When SbNOF₆ (P1, no. 1) is calculated with HSE06 hybrid DFT, the calculated band gap Eg is 5.29 eV. We ran HSE06 hybrid DFT on MgGa₂Te₂Se₂ (C2, no. 5) and found that its calculated band gap Eg is 2.38 eV. When NbWReS₆ (P1, no. 1) is calculated with HSE06+D3, the calculated band gap Eg is 1.22 eV. When ZnGa₂SnN₄ (Pc, no. 7) is calculated with HSE06 hybrid DFT, the calculated band gap Eg is 2.18 eV. We ran HSEsol on InAs₃Te₆ (Cm, no. 8) and found that its calculated band gap Eg is 0.53 eV. When CdZn₃Sb₈ (C2, no. 5) is calculated with r2SCAN meta-GGA, the calculated band gap Eg is 0.85 eV. We ran HSE06 hybrid DFT on PF₃ (Pnma, no. 62) and found that its calculated band gap Eg is 7.28 eV. When CdGa2SiP4 (I-4) is calculated with r2SCAN meta-GGA, the calculated band gap Eg is 1.41 eV. When PbSi₂O₆ (P3̄1m, no. 162) is calculated with DD-r2SCANH with spin-orbit coupling, the calculated band gap Eg is 3.52 eV. We ran HSE06 hybrid DFT on MgCd₂Sb₂ (P4₂/nmc, no. 137) and found that its calculated band gap Eg is 0.55 eV. We ran r2SCAN meta-GGA on CoZn (Pm3̄m, no. 221) (spin-restricted) and found that its calculated band gap Eg is 0.00 eV. We ran r2SCAN meta-GGA on Ni2MnS3 (R-3c) and found that its calculated band gap Eg is 0.68 eV. When Bi₄Se₃S₃ (Pmc2₁, no. 26) is calculated with HSE06 hybrid DFT, the calculated band gap Eg is 1.68 eV. We ran HSE06 hybrid DFT on Ce₂O₂Te (I4/mmm, no. 139) and found that its calculated band gap Eg is 2.46 eV. As measured, it has a band gap of 2.1 eV (powder, diffuse reflectance). We ran evGW0 on Ge₃SiO₈ (P4̄, no. 81) and found that its calculated band gap Eg is 8.14 eV. When MgCd₃Sb₄ (Pc, no. 7) is calculated with HSE06 hybrid DFT, the calculated band gap Eg is 0.64 eV. We ran HSE06 hybrid DFT on La₃AlPo₆ (Cmc2₁, no. 36) and found that its calculated band gap Eg is 1.46 eV. When Sr₂MgNiMn₄O₁₂ (C2/m, no. 12) is calculated with HSE06 hybrid DFT, the calculated band gap Eg is 3.22 eV. When TaNb₃C₄ (Cmmm, no. 65) is calculated with DFT (PBEsol), the calculated band gap Eg is 0.00 eV. When K2Cu3(SeO3)4 (P-1) is calculated with r2SCAN+U, the calculated band gap Eg is 1.74 eV. We ran evGW0 on LiCoO₂ (Fd3̄m, no. 227) and found that its calculated band gap Eg is 3.37 eV. When Np₂Fe₃Co (P6₃/mmc, no. 194) is calculated with r2SCAN meta-GGA, the calculated band gap Eg is 0.00 eV. We ran r2SCAN+U on CuHgF₅ (C2/c, no. 15) and found that its calculated band gap Eg is 1.00 eV. When V₂Mo₃O₁₄ (C2, no. 5) is calculated with DD-r2SCANH with spin-orbit coupling, the calculated band gap Eg is 4.59 eV. When K₂HgZn₂GeTe₆ (C2/c, no. 15) is calculated with r2SCAN+rVV10, the calculated band gap Eg is 0.51 eV. When ilmenite-type MgSiO₃ is calculated with HSE06 hybrid DFT, the calculated band gap Eg is 8.19 eV. Measurements on MgSiO3 (enstatite, Pbca) find a band gap of 8.8 eV (300 K, normal-incidence specular reflectance). We ran HSE06 hybrid DFT on KNaAl2Te4 (P4/mcc) and found that its calculated band gap Eg is 2.16 eV. When CdSbP (P4₁22, no. 91) is calculated with HSE06 hybrid DFT, the calculated band gap Eg is 0.78 eV. We ran DD-r2SCANH with spin-orbit coupling on MgGa₂GeN₄ (I4̄2m, no. 121) and found that its calculated band gap Eg is 4.03 eV. We ran HSE06 hybrid DFT on Li2CuTaTe2S2 (Cmm2) and found that its calculated band gap Eg is 2.46 eV. When CaO₂ (I4/mmm, no. 139) is calculated with r2SCAN+rVV10, the calculated band gap Eg is 3.61 eV. We ran HSE06 hybrid DFT on HgGa₂Te₄ (P2₁2₁2₁, no. 19) and found that its calculated band gap Eg is 1.23 eV.